At the PET-OMat-S (machine-learned potential) level, Ti$_2$Nb$_2$FeAl$_7$ in Imm2 shows a V/N of 15.7 A^3/atom.
At the OFR2 level, Ti$_2$RuC in P6$_3$/mmc shows a V/N of 12.5 A^3/atom.
At the mBEEF level, WAs in P6$_3$/mmc shows a V/N of 15.2 A^3/atom.
According to MS0, AgAlO2 in P63/mmc (+1.2% biaxial strain in the (11-20) plane) has a V/N of 11.2 A^3/atom. As measured, unstrained AgAlO2 (P63/mmc) has a volume of 11.09 Å³/atom (diffraction).
According to HSE06, V2WSiGe5 in P1 (-2.4% uniaxial strain along [010]) has a V/N of 14.0 A^3/atom.
According to EAM (force field), Ti$_3$Cu$_4$ in I4/mmm (uniaxial strain ∥ [001]: -2.4%) has a V/N of 14.4 A^3/atom. Measurements on unstrained Ti3Cu4 (I4/mmm) find a volume of 13.86 Å³/atom (diffraction).
At the r2SCAN level, In$_3$Ga$_4$BSb$_8$ in P3m1 shows a V/N of 29.9 A^3/atom.
According to PBEsol, Mn$_2$PdNiSb$_2$ in R3m (ε$_{biax}$ = +1% in the (0001) plane) has a V/N of 17.9 A^3/atom.
According to HSE06, CuNi4Al5 in P3m1 (at 2 GPa) has a V/N of 12.7 A^3/atom.
At the r2SCAN level, Ti2Mn2VFeAl2 in P-4m2 (remark: doubtful) shows a V/N of 14.2 A^3/atom.
According to PET-OMat-S (machine-learned potential), BiTlF$_6$ in Fm-3m (uniaxial strain ∥ [001]: -1.2%) has a V/N of 22.0 A^3/atom.
At the r2SCAN level, FrAgCu$_2$S$_2$ in C2/m (C2/m ordered phase, 67% dissimilar pairs) shows a V/N of 29.6 A^3/atom.
At the HSE06 level, ScHfAu$_4$Si$_2$ in Amm2 (ε$_{biax}$ = -0.8% in the (001) plane) shows a V/N of 17.3 A^3/atom.
At the r2SCAN+D4 level, ytterbium(II) bromide (YbBr$_2$) in Pnnm shows a V/N of 31.1 A^3/atom. In experiments on it, the volume is 33.46 Å³/atom (diffraction).
At the PET-MAD-S 1.6 (machine-learned potential) level, CdTe in Pm-3m shows a V/N of 26.8 A^3/atom. Experiment gives CdTe (F-43m) a volume of 34.01 Å³/atom (diffraction).
At the r2SCAN level, Pd2AuTl in P42/mmc shows a V/N of 17.5 A^3/atom.
At the r2SCAN+D4 level, C$_7$H$_4$F$_2$Se in P2$_1$/m shows a V/N of 13.6 A^3/atom.
At the PBEsol level, In$_4$AsSb$_3$ in Fmm2 shows a V/N of 33.0 A^3/atom.
At the r2SCAN level, TiCo$_4$Al$_3$ in P4/mmm (ε$_{biax}$ = -2.4% in the (110) plane) shows a V/N of 11.3 A^3/atom.
At the SG4 level, Mg$_2$Be$_4$Se$_3$Te$_3$ in P3m1 shows a V/N of 22.4 A^3/atom.
At the r2SCAN+rVV10 level, C$_3$H$_3$BrN$_2$O$_3$ in P2$_1$/m shows a V/N of 11.4 A^3/atom.
According to HSE06, magnesium sesquicarbide (Mg$_2$C$_3$) in Pnnm (ε$_{biax}$ = +1% in the (001) plane) has a V/N of 12.7 A^3/atom.
According to r2SCAN, bismuth-I (ε$_{biax}$ = +2% in the (10-10) plane) has a V/N of 37.6 A^3/atom. In the lab, unstrained Bi (R-3m) shows a volume of 34.99 Å³/atom (4 K, diffraction).
At the PET-OMat-S (machine-learned potential) level, La$_2$CoNiCu$_2$Si$_4$ in P4mm (ε$_{biax}$ = -1.5% in the (110) plane) shows a V/N of 16.4 A^3/atom.